First-principles data

Within DFT-HSE06, FrRb2TaTe4 [No. 121] is found to have a theoretical lowest direct band-gap energy E_dir of 2.089 eV.
Within DFT-HSE06, BaPd2Sb2(100) surface [No. 129] (4.7 Å thick) (remark: doubtful: it includes the strain energy of another functional's geometry) is found to have a surface energy σ of 0.59 J m⁻².
AlB2N3 [No. 6] was studied in TASK, where its theoretical largest spacing between adjacent energy levels near the Fermi level equals 4.426 eV and its theoretical energy separation between the highest filled and lowest empty states equals 4.426 eV.
Within DFT-PBEsol, CaLaGaS4 [No. 11] is found to have a volume per atom of 22.6 Å^3/atom.
Within PET-OMat-S (machine-learned potential), LuSc3C3 [No. 9] is found to have a volume per atom of 14.2 Å^3/atom.
Within DFT-PBEsol, YNi4GaAl2 [No. 166] is found to have a lowest zone-center optical phonon frequency (negative if imaginary) of 105.2 cm-1.
Mg2Rh5AlB2 [No. 127] was studied in DFT-PBEsol, where its elastic tensor component C33 equals 406.7 GPa, its elastic tensor component C44 equals 95.93 GPa and its Poisson's ratio (Hill) equals 0.277.
Zinc-site phosphorus in ilmenite-type ZnSnO3 (doped with 12.5% phosphorus) was studied in DFT (LDA) (remark: doubtful), where its theoretical largest spacing between adjacent energy levels near the Fermi level equals 0.803 eV. When undoped ZnSnO3 (R-3) is measured, the band gap is 3.7 eV (powder, optical absorption).
scheelite-type ErCrO4 was studied in DFT-PBEsol, where its total magnetic moment per atom equals 0.56 μB/atom.
Within B3PW91, neutral interstitial zinc in Mg2CdZn5O8 [No. 156] (48 atoms per supercell) (remark: doubtful: the step to a band edge, which was taken from another method's bands, may not hold here) is found to have a theoretical largest spacing between adjacent energy levels near the Fermi level of 1.768 eV and a theoretical energy separation between the highest filled and lowest empty states of 1.768 eV.
AgHgSCl [No. 51] was studied in DFT-HSE06, where its ΔH_f equals -0.45 eV per atom.
Within DFT-r2SCAN, a neutral interstitial oxygen atom in Zr5TiN6 [No. 164] (vs. pure elements, 36 atoms/cell) is found to have a ΔE_f of -0.67 eV.